Simulation summary

Compound	Symmetry	System	experimental value	Theory	Remark	Result
RbK4AgSb2	R-3m	-	-	PBEsol+D4+SOC	without LO-TO splitting	highest-frequency Γ mode without LO–TO splitting 194 cm^-1
Al2 Ni1 Y1	Cmcm, orthorhombic	-	-	DFT-r2SCAN	doubtful: the average over energy may be far from the value at the Fermi level itself, and can even change the other way	N(E) within ~0.2 eV of EF 0.402 states/eV per atom
Al1 In5 P6	Pmm2, orthorhombic	-	-	PET-OMAD-S (machine-learned potential)	-	θD from the mean sound velocity 307.0 K
MgZn3O4	P-4m2	+3% biaxial strain in the (001) plane	-	DFT-r2SCAN	-	isotropic average of the lattice thermal conductivity tensor at 300 K 30.35 W/(m·K); phonon thermal conductivity perpendicular to the c-axis at 300 K 33.19 W/(m·K); c-axis component of the lattice thermal conductivity tensor at 300 K 24.67 W/(m·K); Tr(κL)/3 at 300 K with zero isotopic mass variance 32.48 W/(m·K)
C1 O2	C2, monoclinic	-	-	MACE-MPA-0 (machine-learned potential)	-	formation energy per atom -1.00 eV atom⁻¹
MgGeO3 ilmenite	-	(10-10)-plane biaxial strain: +3%	unstrained MgGeO3 (R-3): volume 9.67 Å³/atom (diffraction)	DFT-HSE06	-	V/N 10.1 Å³/atom
Ca6 S5 Se1	P-62m, hexagonal	-	-	TASK	-	directional harmonic mean hole mass ⟨1/mh*⟩⁻¹ 0.591 m0
GaBiTe2	R-3m	-	-	PET-OMat-S (machine-learned potential)	-	V/N 31.7 Å³/atom
ScCu4Ga	F-43m	-	-	DFT-PBEsol	without LO-TO splitting	highest-frequency Γ mode without LO–TO splitting 350 cm^-1
Co2 La2 Ni1 Rh1	C2/m, monoclinic	-	-	DFT-PBEsol	-	net spin moment 0.19 μ_B/atom
O4 S3 Sc4	Amm2, orthorhombic	-	-	SevenNet-0+D3(BJ) (machine-learned potential)	-	frequency of the lowest Γ-point optical mode (negative values denote imaginary frequencies) 72.58 cm^-1
Al6 As1 P3 Sb2	P3m1, trigonal	+1% axial strain in the [0001] direction	-	revTPSS	-	strain energy per atom 0.956 meV per atom; uniaxial stress σ (positive in tension) 1.317 GPa